Computed values

Formula  Symmetry  Case  Functional  Remark  Result  measured
anatase TiO2 co-doped with 1 Sc and 1 V on Ti sites per 16 formula units  -  minimum-energy configuration among those examined, symmetry P1, at zero applied stress, ideal anatase axes ordered a ≤ b  r²SCAN+rVV10  not checked against measurements  lattice constant a 3.782 Å; lattice constant b 3.796 Å; lattice constant c 9.522 Å; volume per formula unit 34.18 Å³; largest deviation of a cell angle from 90° 0.4 degrees  -
BaIr2B2  I4/mmm  -  r2SCAN  -  lattice constant a 3.936 Å; lattice constant c 11.468 Å  a = 3.935 Å
rocksalt MgO  -  pseudomorphic (001) layer, equibiaxial strain -2%, crystal symmetry I4/mmm, pseudocubic axis convention a ≤ b  LDA  not checked against measurements  lattice constant a 4.078 Å; lattice constant b 4.078 Å; lattice constant c 4.213 Å; volume per formula unit 17.52 Å³  -
L10 PtHg  -  -  PBEsol  -  lattice constant a 2.975 Å; lattice constant c 3.876 Å  a = 2.971, c = 3.825 Å (diffraction)